EuIrGe3 (space group I4mm) by LAK → lattice parameter a 4.468 angstrom, unit-cell parameter c 10.178 angstrom [expt.: a = 4.43, c = 10.041 Å (tetragonal BaNiSn3-type, powder XRD)]